Calculated properties

## CO2 (Pbcn), P = 4 GPa
vdW-DF3-opt2 results
theoretical band gap: 6.62 eV

## ScNiGa5 (P4/mmm)
GGA-PBEsol results
elastic constant C33: 175.9 GPa
elastic constant C44: 39.48 GPa
Poisson's ratio (Hill average): 0.286
longitudinal speed of sound in a polycrystal: 4.874 km/s
transverse speed of sound in a polycrystal: 2.669 km/s
elastic Debye temperature: 353.5 K

## Mo4MnGaSe8 (F-43m), -2% biaxial strain in the (111) plane
PBEsol+DMFT results
theoretical band gap: 0.00 eV

## CoNi3SiGe (P3m1), at 9 GPa
DFT-LDA results
volume: 10.2 Å³/atom

## MgPbSn2Se4 (P2/m), +1.8% shear strain between [100] and [010]
HSE results
theoretical band gap: 0.16 eV

## Ti2MnFe (Pm-3m)
PBEsol+DMFT results
largest lasting moment of a d shell in the paramagnet: 0.474 μB
largest instantaneous moment of a d shell: 1.935 μB
mass enhancement of the quasiparticles: 1.389

## Cs2RbIrF6 (I4/m)
r²SCAN results
remark: doubtful: it includes the strain energy of another functional's geometry
formation energy: -2.53 eV/atom

## Ta4MgC2As (P-6m2)
r²SCAN results
theoretical band gap: 0.00 eV

## Hf2Al2C3 (C2/m)
LAK results
theoretical band gap: 0.00 eV

## Cr3Te4 (R-3)
PET-OMat-S (machine-learned potential) results
elastic constant C44: 24.77 GPa
Poisson's ratio (Hill average): 0.308
longitudinal speed of sound in a polycrystal: 3.020 km/s
transverse speed of sound in a polycrystal: 1.589 km/s
elastic Debye temperature: 186.4 K

## SiO2 (P6222), -1.2% uniaxial strain along [0001]
evGW@r2SCAN results
theoretical smallest direct gap: 10.04 eV
measured: unstrained SiO2 (P42/mnm): optical gap 8.75 eV (single crystal, 290 K, optical absorption threshold)

## CsCN (Cc), P = 0.5 GPa
PET-OMAD-S (machine-learned potential) results
volume: 28.9 Å³/atom